First-principles data

rhombohedral GaInNSb in R3m by TPSS -> DOS within ~0.2 eV of EF 0.204 states/eV per atom
rhombohedral Al2Cu2Pt in R3m by DFT (PBEsol) -> DOS within ~0.2 eV of EF 0.386 states/eV per atom
In2Al2N3P in Pmm2, +3% uniaxial strain along [100] by PBE+D4 -> DOS within ~0.2 eV of EF 0.058 states/eV per atom
body-centered cubic elemental lithium by AM05 -> DOS within ~0.2 eV of EF 0.481 states/eV per atom, average Fermi velocity 8.351 10⁵ m/s, orientationally averaged unscreened plasma frequency 6.725 eV, ρ × λ (directional average) 9.385 10⁻¹⁶ Ω m² [experiment: plasma energy 6.4 eV (by fitting optical data)]
orthorhombic zirconium monosilicide in Cmmm by WC -> DOS within ~0.2 eV of EF 0.471 states/eV per atom
NiAs-type chromium(II) telluride, sheared by +3.6% between the [1-100] and [0001] axes by DFT (PBE) -> DOS within ~0.2 eV of EF 0.561 states/eV per atom, spin polarization near EF 42.41 %, maximum local spin moment 3.363 Bohr magnetons, elastic strain energy 2.703 meV atom⁻¹, tangential stress 1.020 GPa [experiment: unstrained CrTe (NiAs type, P63/mmc): ordered moment 2.45 μB (for Cr)]
tetragonal SnOS in P4/nmm by r2SCAN meta-GGA -> DOS within ~0.2 eV of EF 0.422 states/eV per atom
orthorhombic VZn2Ge2 in Imm2 by RPBE -> DOS within ~0.2 eV of EF 0.278 states/eV per atom, spin polarization near EF -8.47 %, maximum local spin moment 2.633 Bohr magnetons
alpha-Ti3Au by DFT (PBEsol) -> DOS within ~0.2 eV of EF 1.574 states/eV per atom, G_VRH 27.02 GPa, Young's modulus (Voigt–Reuss–Hill average) 76.40 GPa, elastic stiffness constant C11 180.6 GPa, elastic stiffness constant C12 130.9 GPa, elastic stiffness constant C44 28.58 GPa
rhombohedral Nb3HfN4 in R-3m, pressure: 4 GPa by DFT (PBEsol) -> DOS within ~0.2 eV of EF 0.389 states/eV per atom
body-centered cubic molybdenum by AM05 -> DOS within ~0.2 eV of EF 0.606 states/eV per atom, average Fermi velocity 8.111 10⁵ m/s, G_VRH 130.6 GPa, Young's modulus (Voigt–Reuss–Hill average) 340.4 GPa, elastic stiffness constant C11 507.9 GPa, elastic stiffness constant C12 177.6 GPa [experiment: shear modulus 125 GPa (polycrystal, 293 K), Young's modulus 324 GPa (bcc), C11 463.7 GPa (bcc, 298 K), C12 176 GPa (single crystal, 293 K, ultrasonic)]
fcc palladium by DFT (PBEsol) -> DOS within ~0.2 eV of EF 2.141 states/eV per atom, average Fermi velocity 2.955 10⁵ m/s, G_VRH 53.01 GPa, Young's modulus (Voigt–Reuss–Hill average) 146.5 GPa, elastic stiffness constant C11 246.6 GPa, elastic stiffness constant C12 186.7 GPa [experiment: shear modulus 44 GPa (ultrasonic pulse-echo overlap), Young's modulus 113 GPa (fcc), C11 221 GPa (fcc, single crystal), C12 176.04 GPa (fcc, single crystal, 300 K, adiabatic)]
AuCu3-type Sn3Th in Pm-3m by optB86b-vdW -> DOS within ~0.2 eV of EF 0.771 states/eV per atom, G_VRH 32.70 GPa, Young's modulus (Voigt–Reuss–Hill average) 85.45 GPa, elastic stiffness constant C11 101.2 GPa, elastic stiffness constant C12 59.89 GPa, elastic stiffness constant C44 44.52 GPa
cubic NaAs in F-43m by DFT (PBEsol) -> DOS within ~0.2 eV of EF 2.054 states/eV per atom, average Fermi velocity 2.640 10⁵ m/s, energy relative to the P212121 phase 1207 meV atom⁻¹
cubic VNb in Pm-3m, using the NbW cell parameters by rVV10 -> DOS within ~0.2 eV of EF 2.027 states/eV per atom, average Fermi velocity 3.733 10⁵ m/s, maximum local spin moment 0.000 Bohr magnetons
Pt2GaBi in Pmmn, -2% biaxial strain in the (001) plane by rev-vdW-DF2 -> DOS within ~0.2 eV of EF 0.415 states/eV per atom, elastic strain energy 6.731 meV atom⁻¹, average in-plane stress (tensile positive) -2.987 GPa
monoclinic In2PSb in Cm, under biaxial strain of -0.5% in the (001) plane by DFT-LDA -> DOS within ~0.2 eV of EF 0.407 states/eV per atom, elastic strain energy 0.374 meV atom⁻¹, average in-plane stress (tensile positive) -0.543 GPa
HfFeGe in P-62m, -3% biaxial strain in the (10-10) plane by DFT (PBE) -> DOS within ~0.2 eV of EF 0.559 states/eV per atom
cubic CuEu in Pm-3m by DFT-LDA (remark: doubtful) -> DOS within ~0.2 eV of EF 1.454 states/eV per atom, spin polarization near EF 46.07 %
rhombohedral ZrHf3C4 in R-3m by AM05 -> DOS within ~0.2 eV of EF 0.145 states/eV per atom
monoclinic Zr2Cu in C2/m, (010) plane strained biaxially by -3.6%, remaining dimensions unchanged by DFT (PBE) -> DOS within ~0.2 eV of EF 0.940 states/eV per atom
hexagonal WTaSe2Te2 in P-6m2, -2% [1-100] uniaxial strain by rev-vdW-DF2 -> DOS within ~0.2 eV of EF 0.560 states/eV per atom, elastic strain energy 4.098 meV atom⁻¹, σ (uniaxial, tension positive) -2.644 GPa
SnCdTe2 in C2/m, on the lattice of SnGeTe2 by r2SCAN meta-GGA -> DOS within ~0.2 eV of EF 0.226 states/eV per atom, average Fermi velocity 6.354 10⁵ m/s
LaPd2Ge2 in I4/mmm by r2SCAN+rVV10 -> DOS within ~0.2 eV of EF 0.507 states/eV per atom